{"formula": "Hf2Ba3O7", "sg": "I4/mmm", "case": "Sc_Hf, on 1 of 4 sublattice sites", "xc": "MS-PBEl", "remark": "doubtful: the cell isn't fully relaxed", "calculated largest eigenvalue gap in the neighborhood of the Fermi level [eV]": 3.834, "calculated energy gap between occupied and unoccupied states [eV]": 0.000}
{"formula": "BaMnO3 (barium manganite)", "sg": "R3m", "case": "neutral Va_O (site 1 of 3), calculated in a cell of 30 atoms", "xc": "B1WC", "calculated largest eigenvalue gap in the neighborhood of the Fermi level [eV]": 2.600, "calculated energy gap between occupied and unoccupied states [eV]": 2.600, "net spin magnetization integrated over the cell [μ_B]": 6, "largest on-site spin moment [μ_B]": 3.435}
{"formula": "rhombohedral aluminum carbide", "case": "F_C (6-fold site), on 1 of 21 sublattice sites", "xc": "HSE", "calculated largest eigenvalue gap in the neighborhood of the Fermi level [eV]": 2.003, "calculated energy gap between occupied and unoccupied states [eV]": 0.000, "measured": "undoped Al4C3 (R-3m): band gap = 3.0 eV (approximate value)"}
{"formula": "AlBNP", "sg": "R3m", "case": "neutral Va_P, calculated in a cell of 64 atoms", "xc": "HSE06+D3(BJ)", "calculated largest eigenvalue gap in the neighborhood of the Fermi level [eV]": 1.354, "calculated energy gap between occupied and unoccupied states [eV]": 0.000}
{"formula": "ScLuLa2O6", "sg": "P-6m2", "case": "Ti_Lu, on 1 of 4 sublattice sites", "xc": "DD-PBE0", "calculated largest eigenvalue gap in the neighborhood of the Fermi level [eV]": 3.387, "calculated energy gap between occupied and unoccupied states [eV]": 1.908, "net spin magnetization integrated over the cell [μ_B]": 1, "largest on-site spin moment [μ_B]": 0.079}
{"formula": "MgCrO4 (magnesium chromate)", "sg": "C2/m", "case": "neutral O_i, calculated in a cell of 24 atoms", "xc": "LDA+U", "calculated largest eigenvalue gap in the neighborhood of the Fermi level [eV]": 1.651, "calculated energy gap between occupied and unoccupied states [eV]": 1.651}
{"formula": "cubic calcium metasilicate perovskite", "xc": "DFT-LDA", "calculated largest eigenvalue gap in the neighborhood of the Fermi level [eV]": 3.887, "calculated energy gap between occupied and unoccupied states [eV]": 3.887}
{"formula": "Mo2W2STe7", "sg": "P1", "xc": "optB88-vdW", "calculated largest eigenvalue gap in the neighborhood of the Fermi level [eV]": 0.579, "calculated energy gap between occupied and unoccupied states [eV]": 0.579}
{"formula": "Sn2OF5", "sg": "C2/m", "case": "Cl substituting for O, 1 in 4", "xc": "r2SCAN+rVV10", "calculated largest eigenvalue gap in the neighborhood of the Fermi level [eV]": 1.963, "calculated energy gap between occupied and unoccupied states [eV]": 0.000}
{"formula": "trirutile-type magnesium tantalate", "case": "Se_O (site 2 of 2), on 1 of 24 sublattice sites", "xc": "HSE", "calculated largest eigenvalue gap in the neighborhood of the Fermi level [eV]": 3.495, "calculated energy gap between occupied and unoccupied states [eV]": 3.495, "measured": "undoped MgTa2O6 (P42/mnm): band gap = 4.28 eV (absorption edge in optical transmission)"}
{"formula": "wolframite-type magnesium molybdate", "sg": "P2/c", "xc": "optB88-vdW", "calculated largest eigenvalue gap in the neighborhood of the Fermi level [eV]": 2.574, "calculated energy gap between occupied and unoccupied states [eV]": 2.574, "measured": "MgMoO4 (C2/m): band gap = 4.97 eV (single crystal, optical absorption edge)"}
{"formula": "AlGa2Te3", "sg": "C2/m", "xc": "r2SCAN+D4", "calculated largest eigenvalue gap in the neighborhood of the Fermi level [eV]": 1.530, "calculated energy gap between occupied and unoccupied states [eV]": 1.530}